Compound	Space group	Case	Functional	Remark	Calculated band gap Eg [eV]	measured
RbCeS2	R-3m	+6.75% shear strain between [11-20] and [0001]	B3PW91	doubtful	2.73	-
trigonal V₂SnS₅Te	P3m1	+0.5% biaxial strain in the (0001) plane	HSE06+D3(BJ)	-	0.00	-
monoclinic ZnCa₂NSb	P2₁/m	-0.5% biaxial strain in the (100) plane	SCAN0	-	1.65	-
monoclinic Tl₂TeS₄	C2/m	-	MN12-SX	-	1.17	-
cubic FeNaCs₂F₆	Fm3̄m	-	HLE17	-	2.74	-
orthorhombic Ca₂SiTe₄	Imma	Imma order with 62% unlike pairs	DFT-HSE06	-	0.00	-
Sc6TeO12	R-3	at 8 GPa	DFT-HSE06	-	5.77	-
monoclinic In₄CuAg₂	C2/m	at 1 GPa	SG4	-	0.00	-
tetragonal Cu₁₂NbTi₂	I4/m	at 15 GPa	v2-sregTM	-	0.00	-
ferroelectric TaLiO₃	R3c	-	TASK	-	4.89	band gap = 4.8 eV (powder, UV-vis diffuse reflectance)
orthorhombic CoTa	Pmma	-	DFT-PBEsol	-	0.00	-
CuAlF4	P-43m	at 2 GPa	GW (G0W0@LDA)	-	4.11	-
tetragonal SnCaO₃	P4/mbm	on the lattice of CaZrO3	N12-SX	-	3.49	unstrained SnCaO3 (perovskite, Pnma): optical gap = 4.44 eV
SnS2	R-3m	+0.5% biaxial strain in the (10-10) plane	vdW-DF	-	1.35	unstrained SnS2 (2H polytype, hexagonal layered, P-3m1): band gap = 2.25 eV (single crystal, 300 K, FTIR optical absorption)
cubic Mg₂NF	Fd3̄m	-	DFT-HSE06	-	2.16	-
orthorhombic Fe₂HfO	Cmmm	spins up-up-down	DFT (LDA)	-	0.00	-
CuAs3O8	C2/m	-	MS2	doubtful: the step to a band edge, which was taken from another method's bands, may not hold here	0.00	-
rhombohedral Ga₂In₃AsSb₄	R3m	-	r2SCAN+rVV10	-	0.00	-
triclinic C₁₆H₂₂Br₆F₂N₂Sn	P1̄	-	HSE06+D3(BJ)	doubtful: the cell isn't fully relaxed	3.28	optical gap = 2.58 eV
rhombohedral IrLu₃O₆	R3̄	-	DFT-HSE06	-	3.95	-
Ge2OF2	P42/nmc	-	PBE0@PBE	-	4.62	-
triclinic Mo₂O₂ICl₇	P1	-	DFT-HSE06	-	1.25	-
tetragonal MnPbBaO₄	I4mm	-	DFT-HSE06	-	1.10	-
orthorhombic Sn₂InAu₄Ag	Pmm2	-	DFT-PBEsol	-	0.00	-